## SrCo3O4 [Cmmm]
DFT-PBEsol results
mean atomic volume: 12.6 Å3/atom

## MgPd<sub>6</sub>Al [#123]
DFT-HSE06 results
mean atomic volume: 14.9 Å3/atom

## Ba<sub>2</sub>HgMoO<sub>6</sub> [#225]
DFT (LDA) results
mean atomic volume: 14.4 Å3/atom

## TiAl<sub>3</sub> (titanium trialuminide) [#225]
DFT-PBEsol results
mean atomic volume: 15.9 Å3/atom

## HfTa<sub>2</sub>W<sub>8</sub> [#12]
DFT-HSE06 results
mean atomic volume: 16.5 Å3/atom

## Mn<sub>8</sub>Sn [#139], ε_[001] = -1%, uniaxial
DFT-HSE06 results
mean atomic volume: 11.3 Å3/atom

## C<sub>3</sub>S<sub>8</sub> [#2], at a pressure of 1.5 GPa
r²SCAN+rVV10 results
mean atomic volume: 18.7 Å3/atom
experiment: C3S8 (P-1) at ambient pressure: volume = 20.98 Å³/atom (diffraction)

## Ge<sub>7</sub>Si [#115], ε_[100] = -1%, uniaxial
DFT-PBEsol results
mean atomic volume: 22.4 Å3/atom

## GaBr<sub>2</sub>I [#12]
MACE-MPA-0+D3(BJ) (machine-learned potential) results
mean atomic volume: 30.3 Å3/atom

## Ga<sub>4</sub>B<sub>3</sub>Sb<sub>7</sub> [#146]
DFT-r2SCAN results
mean atomic volume: 23.8 Å3/atom

## MgScAl<sub>6</sub> [#123], (001) plane strained biaxially by -0.5%
DFT-r2SCAN results
mean atomic volume: 17.0 Å3/atom

## L12 CrPt<sub>3</sub>
CHGNet 0.3.0 (machine-learned potential) results
mean atomic volume: 15.1 Å3/atom
experiment: volume = 14.52 Å³/atom (diffraction)

## SeO2 [P42/mbc], at 1.5 GPa
rev-vdW-DF2 results
mean atomic volume: 14.0 Å3/atom
experiment: SeO2 (P42/mbc) at ambient pressure: volume = 14.65 Å³/atom (173 K, diffraction)

## CoNi<sub>5</sub> [#12], (001) plane strained biaxially by -1%
DFT-PBEsol results
mean atomic volume: 10.2 Å3/atom

## MnCr<sub>2</sub>SiSe<sub>6</sub> [#146], (0001) plane strained biaxially by +2%
MACE-MPA-0 (machine-learned potential) results
mean atomic volume: 20.8 Å3/atom

## ZrIr<sub>2</sub>Au [#123]
DFT-PBEsol results
mean atomic volume: 15.9 Å3/atom

## Co<sub>2</sub>PtPd [#123], ε_[001] = -1%, uniaxial
SevenNet-l3i5 (machine-learned potential) results
mean atomic volume: 13.5 Å3/atom

## La<sub>2</sub>AlTe [#166]
SevenNet-l3i5 (machine-learned potential) results
remark: doubtful: it relaxed to a cell whose proportions differ from the given one's by over 8%
mean atomic volume: 34.5 Å3/atom

## GeS<sub>2</sub> (germanium(IV) sulfide) [#137], ε_[001] = +1%, uniaxial
r²SCAN+D3(BJ) results
mean atomic volume: 22.4 Å3/atom
experiment: unstrained GeS2 (I-42d): volume = 22.88 Å³/atom (diffraction)

## LaTiNi [#62]
DFT-r2SCAN results
mean atomic volume: 20.6 Å3/atom

## Au2Ag3 [P2/m]
EAM (force field) results
mean atomic volume: 16.8 Å3/atom

## Pt<sub>2</sub>CuZn [#47]
PET-OMAD-S (machine-learned potential) results
mean atomic volume: 13.6 Å3/atom

## YAu<sub>4</sub>Ag<sub>2</sub> [#139], (001) plane strained biaxially by +2%
PET-MAD-S 1.6 (machine-learned potential) results
mean atomic volume: 20.0 Å3/atom

## CoPt<sub>5</sub> [#38]
DFT-r2SCAN results
mean atomic volume: 14.9 Å3/atom